Simulation summary

When TaNbAs2 (Imm2) (+2.4% biaxial strain in the (001) plane) is calculated with vdW-DF2, the energy relative to the unstrained cell is 16.29 meV/atom and the mean in-plane stress, positive in tension is 5.682 GPa.
When Cu3PSe4 (Pmn21) (+1% uniaxial strain along [100]) is calculated with evGW0@r²SCAN (remark: doubtful: the result may owe much to the strain of another method's geometry), the calculated smallest direct gap is 0.681 eV. Measurements on unstrained Cu3PSe4 (Pmn21) find a band gap of 1.35 eV (optical band gap).
When Co6LiZnGa4 (I4/mmm) is calculated with r²SCAN+SOC, the density of states within about 0.4 eV of the Fermi level is 0.652 states/eV per atom.
We ran r²SCAN+rVV10 on ordered SrMg₀.₅Hg₀.₅As₂ (I-4m2) and found that its density of states within about 0.2 eV of the Fermi level is 0.149 states/eV per atom.
We ran DFT-PBEsol on Al₆Ga₂Ir (P-62m) and found that its lowest optical phonon at the zone centre (negative if imaginary) is 92.12 cm⁻¹.
We ran rev-vdW-DF2 on CdI2-type SiS2 (P-3m1) and found that its onset of strong absorption (10 per μm) is 3.511 eV, its reflectance at 589 nm is 26.97 %, its refractive index at 589 nm is 3.160, its extinction coefficient at 589 nm is 0.042, its refractive index at 193 nm is 2.938 and its extinction coefficient at 193 nm is 2.801.
We ran HSEsol on tin monoxide (Pmn2₁) (under +5.4% shear between [001] and [010]) and found that its calculated band gap is 1.97 eV. Experimentally, unstrained SnO (P4/nmm) has a band gap of 0.7 eV.
When AsOF (Cc) (+3% (100) biaxial strain, out-of-plane dimension fixed) is calculated with rVV10, the hole mass (harmonic mean over directions) is 1.455 m_e, the energy relative to the unstrained cell is 4.004 meV/atom and the mean in-plane stress, positive in tension is 1.189 GPa.